Zr₄HfTaMo₂C₈ (C2/m), +2% (001) biaxial strain, out-of-plane dimension fixed by BEEF-vdW -> D(E) averaged from about 0.4 eV below to about 0.4 eV above EF 0.370 states/eV per atom
VZnHgGa (Amm2) by r²SCAN -> D(E) averaged from about 0.4 eV below to about 0.4 eV above EF 0.450 states/eV per atom, energy per atom referenced to the Pmmm atomic arrangement 3.395 meV atom⁻¹
MnAl₃ (P4₂/mnm), (001) biaxial strain, ε = +1.6% by MN15-L -> D(E) averaged from about 0.4 eV below to about 0.4 eV above EF 0.303 states/eV per atom, spin polarization ratio near the Fermi energy -22.18 %, highest spin moment of any atom 1.774 μB
Sc₆GeTe₃Se₂ (C2/m), same cell size and shape as Y₆GeTe₃Se₂ by HISS -> D(E) averaged from about 0.4 eV below to about 0.4 eV above EF 0.446 states/eV per atom
CoPt₆Pd₅ (Cmmm), same cell size and shape as CoPt₆Ni₅ by PBEsol -> D(E) averaged from about 0.4 eV below to about 0.4 eV above EF 1.276 states/eV per atom, spin polarization ratio near the Fermi energy -13.88 %, highest spin moment of any atom 1.832 μB
Nb4CoPt3Al4 (Pm) by r²SCAN -> D(E) averaged from about 0.4 eV below to about 0.4 eV above EF 0.563 states/eV per atom
Sr₂Fe₃O₃S₂ (Pbam) by r²SCAN -> D(E) averaged from about 0.4 eV below to about 0.4 eV above EF 0.268 states/eV per atom, spin polarization ratio near the Fermi energy -55.50 %, highest spin moment of any atom 3.494 μB; vs lab value: ordered moment = 3.6 μB (for Fe, 2 K, neutron powder diffraction)
ordered BaLaSb₀.₇₅As₀.₂₅ (Amm2) by r²SCAN -> D(E) averaged from about 0.4 eV below to about 0.4 eV above EF 0.988 states/eV per atom
TaHf₇N₄ (P3m1), (0001) biaxial strain, ε = +1.6% by r²SCAN+rVV10+SOC -> D(E) averaged from about 0.4 eV below to about 0.4 eV above EF 0.518 states/eV per atom
HfMoZr₄N₆ (Pm) by HLE17 -> D(E) averaged from about 0.4 eV below to about 0.4 eV above EF 0.363 states/eV per atom
MgLaPtIn3 (Pmma), -4.5% biaxial strain in the (001) plane by r²SCAN -> D(E) averaged from about 0.4 eV below to about 0.4 eV above EF 0.316 states/eV per atom, strain-induced change in total energy 51.00 meV atom⁻¹, average in-plane stress (σxx + σyy)/2 (tensile > 0) -7.848 GPa
In₆O₃N₂ (C2/m) by vdW-DF3-opt2 -> D(E) averaged from about 0.4 eV below to about 0.4 eV above EF 0.260 states/eV per atom
ordered Hf₀.₇₅Ti₀.₂₅S₁.₂₅Se₀.₇₅ (P3m1) by TM -> D(E) averaged from about 0.4 eV below to about 0.4 eV above EF 0.141 states/eV per atom
ordered SnTaS₀.₅Se₃.₅ (P3m1), (0001) biaxial strain, ε = -1.6% by MS0 -> D(E) averaged from about 0.4 eV below to about 0.4 eV above EF 0.299 states/eV per atom
ZrFe₆P₄ (P-6m2) by PBEsol -> D(E) averaged from about 0.4 eV below to about 0.4 eV above EF 0.737 states/eV per atom
Sc₄CSeS₂ (P-1), +2.4% (001) biaxial strain, out-of-plane dimension fixed by HSE06 -> D(E) averaged from about 0.4 eV below to about 0.4 eV above EF 0.267 states/eV per atom, strain-induced change in total energy 15.46 meV atom⁻¹, average in-plane stress (σxx + σyy)/2 (tensile > 0) 5.745 GPa
TiNbSi₄ (C2/m), (001) biaxial strain, ε = -1.5% by r²SCAN -> D(E) averaged from about 0.4 eV below to about 0.4 eV above EF 0.376 states/eV per atom, strain-induced change in total energy 5.414 meV atom⁻¹, average in-plane stress (σxx + σyy)/2 (tensile > 0) -3.919 GPa
ordered Ni₅Sn₀.₅Si₀.₅Se₂ (Cmmm), uniaxial [001] strain of -2.4% by LDA -> D(E) averaged from about 0.4 eV below to about 0.4 eV above EF 0.598 states/eV per atom
Hf9Ni11 (I4/m) by PBEsol -> D(E) averaged from about 0.4 eV below to about 0.4 eV above EF 0.685 states/eV per atom
Cr₅B₃ (I4/mcm), under +1.12% shear between [001] and [100] by LDA -> D(E) averaged from about 0.4 eV below to about 0.4 eV above EF 0.826 states/eV per atom
Fe₃SnSe₂ (P6₃/mmc) by LDA -> D(E) averaged from about 0.4 eV below to about 0.4 eV above EF 0.785 states/eV per atom, spin polarization ratio near the Fermi energy -21.69 %, shear modulus (VRH average) 24.38 GPa, E_Hill 64.30 GPa, elastic tensor component C11 186.3 GPa, elastic tensor component C12 124.4 GPa
ordered Mg₀.₅Zn₀.₅LaIn (Cmcm) by HSE06 -> D(E) averaged from about 0.4 eV below to about 0.4 eV above EF 0.746 states/eV per atom
La₆GdSe₈ (Fm-3m) by r²SCAN (remark: doubtful) -> D(E) averaged from about 0.4 eV below to about 0.4 eV above EF 0.581 states/eV per atom
V₃Pt₅ (P2/m), same cell size and shape as Mn₃Pt₅ by HSE06 -> D(E) averaged from about 0.4 eV below to about 0.4 eV above EF 0.780 states/eV per atom